Computed values

WC gives orthorhombic MoTaN2 (space group Pnnm) a DOS near EF (about ±0.2 eV) of 0.456 states/eV per atom.
DFT-PBE predicts that cubic PbTiO3 (space group Pm-3m) (under 12 GPa pressure) has a lattice parameter a of 3.888 Å, a density of 8.564 g/cm^3, a mean distance to the closest neighbouring atom of 2.105 Å, a minimum first-shell coordination distance d_min of Pb of 2.749 Å, a distance from Pb to its farthest first-shell neighbor of 2.749 Å and a (V − V0)/V0 of -5.896 %. In the lab, PbTiO3 (cubic perovskite, Pm-3m) at ambient pressure shows a = 3.96 Å. In the lab, PbTiO3 (macedonite, tetragonal perovskite, P4mm) at ambient pressure shows a density of 7.82 g/cm³.
PET-OMat-S (machine-learned potential) predicts that rhombohedral Fe2Co4InSi (space group R-3m) (remark: without LO-TO splitting) has a highest-frequency Γ mode without LO–TO splitting of 371 cm-1.
PET-OMAD-S (machine-learned potential) gives rhombohedral Ga7N4As3 (space group R3m) a bulk modulus K of 102 GPa.
HSE06@PBE gives Sb2STe2 (space group R3m) (+1.5% biaxial strain in the (0001) plane) a computed energy band gap of 0.50 eV.
DFT-PBE gives trigonal HfZr2O6 (space group P-3m1) (under 4 GPa pressure) a directionally averaged hole effective mass (harmonic mean) of 0.719 m₀.
PBE+D3(BJ) gives W4SeS7 (space group Cm) (-2.4% biaxial strain in the (100) plane) (remark: doubtful) an electron effective mass of 0.43 m₀.
SCAN predicts that zeta-CrZn13 has a DOS near EF (about ±0.4 eV) of 0.287 states/eV per atom.
PET-OMat-S (machine-learned potential) predicts that Hf3NbFe8 (space group P3m1) has a bulk modulus K of 112 GPa.
DFT-PBEsol gives rhombohedral Tl3AsO3 (space group R3m) a volume per atom of 20.0 Å³/atom.
DFT-PBEsol predicts that α-B (shear strain of +3.6% between the [1-100] and [0001] directions) has an electron effective mass of 0.67 m₀. Measurements on unstrained B (β-rhombohedral, R-3m) find an electron mass of 4.5 m_e.
AM05 gives GaAl2AsSb2 (space group P3m1) a directionally averaged hole effective mass (harmonic mean) of 0.127 m₀.
DFT-r2SCAN gives rhombohedral ZrTi2Nb2N5 (space group R3m) (uniaxial strain ∥ [0001]: -3.6%) a ΔE vs. the undeformed cell of 11.87 meV/atom and a uniaxial stress (tension positive) of -10.02 GPa.
PBE+D3(BJ) predicts that TlRbSn2I6 (space group P4/mmm) (remark: doubtful: the gap is so narrow that the bands may be crossed or inverted) has a computed smallest valence-to-conduction band gap at the same k-point of 0.082 eV.
MACE-MPA-0 (machine-learned potential) gives HfZr4N5 (space group I4/m) (+2.4% biaxial strain in the (100) plane) a ΔE vs. the undeformed cell of 20.19 meV/atom and a ⟨σ∥⟩ (tension positive) of 10.64 GPa.
DFT-r2SCAN gives tetragonal Tl2In2IClBr2 (space group P4mm) a heat of formation of -0.89 eV/atom.
DFT (LDA) gives rhombohedral In2Ga3As3P2 (space group R3m) a directionally averaged hole effective mass (harmonic mean) of 0.082 m₀.
DFT (LDA) predicts that rhombohedral SnSb2O6 (space group R3) (R3 ordered phase, 35% dissimilar pairs) (remark: doubtful: it includes the strain energy of another functional's geometry) has a heat of formation of -1.59 eV/atom.
WC gives monoclinic MgCd2HgTe4 (space group Cm) (uniaxial strain ∥ [001]: +1.2%) a volume per atom of 34.5 Å³/atom.
DFT-PBEsol gives orthorhombic HgZn2S2Se (space group Imm2) a heat of formation of -0.56 eV/atom.
DFT-r2SCAN predicts that a 2D form of CdSeMoO6 (biaxially strained in plane by +3%) has an E_vac − E_VBM of 8.85 eV.
DFT-PBE gives RuCoNiSi6 (space group P3m1) (at 1.5 GPa) a volume per atom of 13.6 Å³/atom.
PET-MAD-S 1.6 (machine-learned potential) gives cubic InS (space group Fm-3m) a volume per atom of 22.4 Å³/atom. In experiments on InS (Pnnm), the volume is 23.29 Å³/atom (diffraction).
RPBE predicts that hexagonal Ni4SiGe (space group P-6m2) has a DOS near EF (about ±0.2 eV) of 0.627 states/eV per atom.
DFT-PBEsol predicts that tetragonal CaHfCd6 (space group P4/mmm) (uniaxial strain ∥ [100]: +0.8%) has a DOS near EF (about ±0.2 eV) of 0.602 states/eV per atom, a ΔE vs. the undeformed cell of 0.307 meV/atom and a uniaxial stress (tension positive) of 0.733 GPa.
LAK gives tetragonal ZrPb4Ge5 (space group I-4) (remark: doubtful: the gap is so narrow that the bands may be inverted) an electron effective mass of 0.31 m₀.
MACE-MPA-0 (machine-learned potential) predicts that tetragonal HoOs2Sn2 (space group I4/mmm) has an elastic constant C44 of 36.11 GPa.
DFT-PBEsol predicts that WZ AlAs (+3% (0001) biaxial strain, out-of-plane dimension fixed) (remark: doubtful) has an ε(0) of 12.2. Measurements on unstrained AlAs (F-43m) find a static permittivity of 10.06 (300 K, derived from the measured refractive index).
DFT-r2SCAN predicts that trigonal InGaPSb (space group P3m1) (+1.6% (0001) biaxial strain) has a DOS near EF (about ±0.2 eV) of 0.124 states/eV per atom.
DFT-PBE predicts that orthorhombic TiVSi4 (space group Amm2) has a distance from Si to its farthest first-shell neighbor of 3.040 Å.
PET-OMAD-S (machine-learned potential) gives monoclinic CdAl2Se2Te2 (space group C2) (C2 ordered phase, 67% dissimilar pairs) a volume per atom of 28.5 Å³/atom.
PET-OMat-S (machine-learned potential) gives tetragonal NbRhCo2 (space group P4/mmm) a lowest zone-centre optic mode frequency (negative when imaginary) of 153.8 cm-1.